When PtAuIn2Ge2 (R-3m) is calculated with LDA, the N(E) within ~0.2 eV of EF is 0.396 states/eV per atom.
When Pd2Si (P6_3/mmc) (at a pressure of 6 GPa) is calculated with r2SCAN, the N(E) within ~0.2 eV of EF is 0.417 states/eV per atom.
We ran LDA on Hf4CN3 (Pm-3m) (+1% biaxial strain parallel to (001)) and found that its N(E) within ~0.2 eV of EF is 0.275 states/eV per atom.
When VFeB (P-62m) is calculated with revPBE, the N(E) within ~0.2 eV of EF is 0.745 states/eV per atom and the spin polarisation of the electronic states near the Fermi level is 38.79 %.
When B1 LuTe is calculated with PBEsol, the N(E) within ~0.2 eV of EF is 0.545 states/eV per atom, the average electron speed at the Fermi level is 8.215 10⁵ m/s, the G_VRH is 21.42 GPa, the isotropic Young's modulus in the Voigt–Reuss–Hill (VRH) scheme is 58.69 GPa, the elastic modulus C11 is 194.0 GPa and the elastic modulus C12 is 15.90 GPa.
When HfIn3N4 (Pm-3m) is calculated with PBE, the N(E) within ~0.2 eV of EF is 0.263 states/eV per atom.
We ran LDA on Ge4AlInN2 (P-6m2) and found that its N(E) within ~0.2 eV of EF is 0.316 states/eV per atom.
We ran r2SCAN on L10 FePt (P4/mmm) (-0.5% biaxial strain in the (001) plane) and found that its N(E) within ~0.2 eV of EF is 0.605 states/eV per atom, its average electron speed at the Fermi level is 5.516 10⁵ m/s, its spin polarisation of the electronic states near the Fermi level is -54.60 %, its maximum local spin moment is 3.233 Bohr magnetons, its elastic strain energy is 0.683 meV/atom and its mean in-plane stress σ∥ (positive = tensile) is -1.374 GPa. When FePt (P4/mmm) is measured, the ordered moment is 2.8 μB (for Fe, by neutron diffraction, on a bulk sample).
We ran PBE+D3 on Li3Cd (Fm-3m) and found that its N(E) within ~0.2 eV of EF is 0.433 states/eV per atom and its average electron speed at the Fermi level is 8.115 10⁵ m/s.
We ran PBE on AgAlTe2 (P4/mmm) (at a pressure of 1 GPa) and found that its N(E) within ~0.2 eV of EF is 0.420 states/eV per atom and its average electron speed at the Fermi level is 8.237 10⁵ m/s.
We ran PBEsol on BaCrSb2 (I4/mmm) (at a pressure of 1.5 GPa) and found that its N(E) within ~0.2 eV of EF is 0.719 states/eV per atom and its maximum local spin moment is 3.023 Bohr magnetons.
We ran PBE+SOC on cubic perovskite BaMoO3 (+2% biaxial strain parallel to (110)) and found that its N(E) within ~0.2 eV of EF is 0.391 states/eV per atom.
When Pt2Pd2GeSi (Pmmm) is calculated with PBE+SOC, the N(E) within ~0.2 eV of EF is 0.315 states/eV per atom.
We ran revPBE on Ni2AlFe (P4/mmm) (+3% uniaxial strain along [001]) and found that its N(E) within ~0.2 eV of EF is 0.732 states/eV per atom, its average electron speed at the Fermi level is 3.316 10⁵ m/s, its spin polarisation of the electronic states near the Fermi level is -50.42 % and its maximum local spin moment is 2.795 Bohr magnetons.
We ran PBE on B20 NiSi (P213) (+3% uniaxial strain along [110]) and found that its N(E) within ~0.2 eV of EF is 0.327 states/eV per atom and its elastic strain energy is 3.336 meV/atom.
We ran rev-vdW-DF2 on Pd3Bi2AlI2 (I-4m2) and found that its N(E) within ~0.2 eV of EF is 0.375 states/eV per atom.
We ran PBEsol on Sc2Hf2Al3 (P6/mmm) and found that its N(E) within ~0.2 eV of EF is 0.831 states/eV per atom.
When ReVS2Se2 (P-6m2) is calculated with r2SCAN+rVV10, the N(E) within ~0.2 eV of EF is 0.722 states/eV per atom.
We ran r2SCAN on ZrPt3Si3Ge (Pm) (at a pressure of 12 GPa) and found that its N(E) within ~0.2 eV of EF is 0.357 states/eV per atom.
When a 2D sheet of NbSe2 (in-plane εxx = εyy = +0.5%) is calculated with r2SCAN, the N(E) within ~0.2 eV of EF is 0.950 states/eV per atom, the elastic strain energy is 0.643 meV/atom and the mean in-plane 2D stress (positive = tensile) is 0.634 N/m.
We ran rev-vdW-DF2 on NbTi2Si6 (C222) and found that its N(E) within ~0.2 eV of EF is 0.312 states/eV per atom.
When MoC (P6_3/mmc) is calculated with optB88-vdW, the N(E) within ~0.2 eV of EF is 0.369 states/eV per atom and the average electron speed at the Fermi level is 4.222 10⁵ m/s.
When NbTi2Al6 (C222) is calculated with SCAN, the N(E) within ~0.2 eV of EF is 0.993 states/eV per atom.
When TaIrCoAl (P4mm) is calculated with PBEsol, the N(E) within ~0.2 eV of EF is 0.600 states/eV per atom, the polarization-averaged intraband plasma energy is 5.416 eV, the in-plane Drude plasma frequency is 5.263 eV, the orientation-averaged ρλ product is 9.025 10⁻¹⁶ Ω m², the ρλ figure of merit for basal-plane transport is 9.026 10⁻¹⁶ Ω m² and the ρλ along the c-axis is 9.023 10⁻¹⁶ Ω m².